HISS+SOC run on As₅P₃ [P3m1, no. 156], under uniaxial strain of +3% in the [112̄0] direction, other dimensions fixed finished: N(E) within ~0.2 eV of E_F = 0.048 states/eV per atom
r2SCAN run on Laves phase RbBi₂ finished: formation enthalpy = -0.3 eV atom⁻¹
r2SCAN run on Y₃AgAuIn [I4/mmm, no. 139] finished: formation enthalpy = -0.6 eV atom⁻¹
GFN1-xTB (tight binding) run on In₄AlN₅ [I4̄m2, no. 119] (remark: without LO-TO splitting) finished: ω_max(Γ) = 459 cm^-1
r²SCAN+SOC run on Rb₂SnF₂Cl₄ [C2/m, no. 12] finished: volume per atom = 27 Å^3/atom
PBEsol run on K₂TeSe₃ [Cc, no. 9], lattice fixed to that of K₂TeS₃ finished: lowest ω_opt(Γ) (< 0 if imaginary) = 39.27 cm^-1, mean electronic dielectric constant ε_∞ = 6.135, long-wavelength refractive index n_∞ averaged over polarisation directions = 2.477
BEEF-vdW run on Zr₄Au₃In [P4/mmm, no. 123] finished: formation enthalpy = -0.4 eV atom⁻¹
r2SCAN run on chalcopyrite MgSiP2 [I-42d], -0.75% uniaxial strain along [001] finished: average strain perpendicular to the loading direction = 0.273 %
optB88-vdW run on TaCr₂Mn [F4̄3m, no. 216] finished: volume per atom = 13 Å^3/atom
vdW-DF-cx run on AgBr₃ [R3̄m, no. 166] (remark: doubtful: it relaxed to a cell whose proportions differ from the given one's by over 8%; without LO-TO splitting) finished: ω_max(Γ) = 173 cm^-1
r2SCAN run on wurtzite magnesium sulfide [P6₃mc, no. 186] finished: maximum zone-centre vibrational frequency of the computational cell = 347.8 cm^-1
r²SCAN+SOC run on TiNb [Pm3̄m, no. 221] finished: N(E) within ~0.2 eV of E_F = 1.965 states/eV per atom
PET-MAD-S 1.6 (machine-learned potential) run on Sr₂Ga₃Al [Cm, no. 8] finished: VRH shear modulus G = 29.65 GPa, VRH-averaged elastic modulus E = 71.49 GPa, Voigt-Reuss-Hill Poisson ratio ν_VRH = 0.205, isotropic aggregate V_P = 4.096 km s⁻¹, polycrystalline transverse sound velocity = 2.494 km s⁻¹, elastic Debye temperature θ_D = 284.8 K
r2SCAN run on Ag2HgGeSSe3 [Cm] (remark: doubtful: the gap is so narrow that the bands may be inverted) finished: m_e* = 0.06 m₀
PBEsol run on Ag₂Hg₂P₂Se₇S [P1, no. 1] (remark: doubtful) finished: static dielectric constant ε_0 = 15
BEEF-vdW run on ZnGa2GeO6 [P-3m1] finished: formation enthalpy = -1.6 eV atom⁻¹
HSE06 run on W4C2SiGe [P-6m2] finished: formation enthalpy = 0.2 eV atom⁻¹
SCAN+rVV10 run on chalcopyrite CdGeP2 [I-42d], +0.5% biaxial strain in the (001) plane finished: volume per atom = 22 Å^3/atom; vs measured: unstrained CdGeP2 (I-42d): volume 22.15 Å³/atom (diffraction)
HSE06 run on PtIn2 [Fm-3m], +0.75% uniaxial strain along [110] finished: volume per atom = 22 Å^3/atom; vs measured: unstrained PtIn2 (Fm-3m): volume 21.48 Å³/atom (diffraction)
PBEsol run on LiSr₂NTe [P4/mmm, no. 123] finished: volume per atom = 23 Å^3/atom
r²SCAN+rVV10+SOC run on AgAuSn₂ [P4/mmm, no. 123] finished: N(E) within ~0.2 eV of E_F = 0.393 states/eV per atom
rVV10 run on V₆GeSi [Pm3̄, no. 200] finished: N(E) within ~0.2 eV of E_F = 1.436 states/eV per atom
PBEsol run on KNaCuAs [Ama2, no. 40] (remark: doubtful) finished: mean electronic dielectric constant ε_∞ = 8.527, long-wavelength refractive index n_∞ averaged over polarisation directions = 2.920
HSE06 run on CrW₃Sb₈ [P422, no. 89] (remark: not the ground state) finished: magnetic moment per atom = 0.4 μ_B/atom
PBEsol run on BaTiAs₂ [P6₃/mmc, no. 194], under biaxial strain of +3.6% in the (0001) plane finished: volume per atom = 24 Å^3/atom
r²SCAN+SOC run on Ca₂Au [Cmce, no. 64], +0.5% strain applied along the [100] axis finished: N(E) within ~0.2 eV of E_F = 0.768 states/eV per atom
HSE06+D3(BJ) run on AlSH [P1, no. 1] finished: calculated band gap = 2.8 eV
PET-OMAD-S (machine-learned potential) run on RbMgSbI₆ [P312, no. 149], under 8 GPa finished: volume per atom = 33 Å^3/atom
HSEsol run on Sc2TiInN [P4/mmm] finished: calculated band gap = 0.0 eV
HSE06 run on Y2S3 [C2/c], on the lattice of Sc2S3 finished: calculated lowest direct bandgap = 1.987 eV; vs measured: unstrained Y2S3 (monoclinic, P21/m): band gap 2.58 eV
MEAM (force field) run on Ti₃Pt₄ [I4/mmm, no. 139], +1.6% strain applied along the [100] axis finished: lowest ω_opt(Γ) (< 0 if imaginary) = 82.81 cm^-1
rSCAN run on tetragonal TlInTe2 [I4/mcm], at 6 GPa (remark: doubtful: the gap is so narrow that the bands may be crossed or inverted) finished: calculated lowest direct bandgap = 0.484 eV